Crystal	Symmetry	Theory	Average volume per atom [Å³ per atom]	experimental value
BiCdO2Cl	P21/m, No. 11	HSE06+D3	18.2	volume 18.65 Å³/atom (293 K, diffraction)
Li3VO4	Pmn21, No. 31	DFT-PBE	10.9	volume 10.65 Å³/atom (diffraction)
Cs2Ti2As2O	C2/m, No. 12	DFT-r2SCAN	27.7	-
Cr4GeS8	F-43m, No. 216	DFT-PBE	18.3	-
LiMnFeO3	C2221, No. 20	DFT-HSE06	11.7	-
NaAg2F3	R-3m	DFT-r2SCAN	13.6	-
Cr4CN3	P-6m2, No. 187	DFT-PBE	8.1	-
CsHgOF	C2/m	DFT-HSE06	29.1	-
LuYAl2O6	Pmn21, No. 31	DFT-r2SCAN	10.1	-
BaBeAsH	P3m1, No. 156	DFT-r2SCAN	18.5	-
Li3AlN2	Pn-3m, No. 224	DFT-r2SCAN	8.3	Li3AlN2 (Ia-3): volume 8.87 Å³/atom (diffraction)
PF5	P63/mmc, No. 194	r2SCAN+D4	12.9	-
Na2TiN2	P42/mcm, No. 132	HSEsol	18.1	-
RaNiMn2O6	Cm, No. 8	DFT-r2SCAN	13.7	-
Na2BiAs	P21/c, No. 14	r2SCAN+rVV10	27.2	-
Mn5PtGa3	C2/m, No. 12	DFT-r2SCAN	14.6	-